Calculated properties

HSE03 run on NaLiNb2Se6 (#146) finished: calculated Eg = 0.88 eV
DFT (PBE) run on B20 MnSi, +1.6% uniaxial strain along [111] finished: net spin moment = 0.45 μ_B/atom; vs measured: unstrained MnSi (B20, P213): saturation moment per atom 0.2 μB (spontaneous moment per Mn; helimagnetic in zero field)
PBE+D3(BJ) run on GeSSe (#156), +0.5% uniaxial strain along [1-100] finished: minimum optical phonon frequency ω_min at the Γ point (imaginary modes negative) = 147.5 1/cm
DFT-LDA run on VCl2 (C2/m), -2% biaxial strain in the (001) plane finished: maximum local spin moment = 2.814 Bohr magnetons
DFT (PBEsol) run on LuNbO4 (P-4m2) finished: minimum optical phonon frequency ω_min at the Γ point (imaginary modes negative) = -173.6 1/cm
DFT (PBEsol) run on InSe, nanosheet, -0.8% uniaxial strain in its plane, at right angles to a shortest lattice vector finished: strain energy Es = 0.403 meV per atom, uniaxial stress (tension positive) = -0.416 N/m
PET-OMat-S+D3(BJ) (machine-learned potential) run on WSSe, nanosheet, +1% biaxial strain in its plane (remark: without LO-TO splitting) finished: maximum zone-center phonon frequency (no LO-TO splitting) = 414 1/cm
PET-OMat-S (machine-learned potential) run on PdNiGeSi (#6) finished: VRH shear modulus G = 53.16 GPa, VRH-averaged elastic modulus E = 141.3 GPa, isotropic Poisson ratio (VRH) = 0.329, polycrystalline longitudinal elastic wave velocity vl = 5.202 km/s, transverse elastic wave velocity in the polycrystal = 2.626 km/s, Debye characteristic temperature from elastic data = 361.0 K
DFT (PBEsol) run on Ag3Bi (#221) finished: calculated Eg = 0.00 eV
PBE+D3(BJ) run on HgZnSSe (#156) finished: mean atomic volume = 24.7 Å³/atom
r2SCAN meta-GGA run on FePtNi4 (#156), +1% biaxial strain in the (0001) plane finished: net spin moment = 0.99 μ_B/atom
PET-MAD-S 1.6 (machine-learned potential) run on TiSnS4, sheet, -2.4% biaxial strain in its plane finished: strain energy Es = 12.51 meV per atom, mean normal membrane stress (tension positive) = -2.374 N/m
GW (G0W0 from PBE) run on CuAu-ordered Ga2PAs (#115) finished: calculated Eg = 1.54 eV; vs measured: Ga2PAs (alloy, F-43m): band gap 2.0 eV (300 K)
DFT (PBE) run on InAl3P2As2 (#25), +1.5% biaxial strain in the (010) plane finished: electron effective mass m* = 0.33 mₑ
r2SCAN meta-GGA run on Cd5Hg3Te8 (Pm), Pm order with 50% unlike pairs finished: crystallographic density Dx = 6.402 g cm⁻³, mean nearest-neighbour distance = 2.841 angstrom, lattice constant a = 8.019 angstrom, lattice constant b = 4.644 angstrom, cell parameter along the c axis = 15.22 angstrom, cell angle beta (conventional cell) = 90.04 deg
DFT (PBEsol) run on Co3Ni3Cd2C2 (#99) finished: DOS near EF (about ±0.2 eV) = 0.768 states/eV per atom, spin polarisation near the Fermi level = 7.67 %, maximum local spin moment = 0.295 Bohr magnetons
MEAM (force field) run on NiFe2Co (#139) (remark: doubtful: it relaxed to a cell whose proportions differ from the given one's by over 8%) finished: mean atomic volume = 11.5 Å³/atom
DFT (PBEsol) run on Zr3Ti4N7 (#12), +1.6% uniaxial strain along [001], other dimensions held finished: mean nearest-neighbour distance = 2.148 angstrom, d_min(N–first shell) = 2.112 angstrom, d_max from N to its first coordination shell = 2.329 angstrom
PET-OMat-S (machine-learned potential) run on Pd5NiTe6 (#164) finished: mean atomic volume = 21.4 Å³/atom
DFT (PBEsol) run on NbWS4, nanosheet, +1% biaxial strain in its plane finished: DOS near EF (about ±0.2 eV) = 0.429 states/eV per atom, strain energy Es = 2.804 meV per atom, mean normal membrane stress (tension positive) = 1.579 N/m
r²SCAN+rVV10 run on CdSnSe2 (#99) finished: enthalpy of formation = -0.30 eV/atom
r2SCAN meta-GGA run on MgZnO2 (#160), -1.2% biaxial strain in the (0001) plane finished: strain energy Es = 2.878 meV per atom, ⟨σ∥⟩ (tension positive) = -3.284 GPa
DFT (PBEsol) run on MnBi2S4, nanosheet finished: E_vac − E_VBM = 5.50 eV
rev-vdW-DF2 run on PbZnO2 (R-3m) finished: crystallographic density Dx = 7.848 g cm⁻³, mean nearest-neighbour distance = 2.160 angstrom, lattice constant a = 3.579 angstrom, cell parameter along the c axis = 34.86 angstrom, avg. NN distance at the Pb site (4 neighbors) = 2.319 angstrom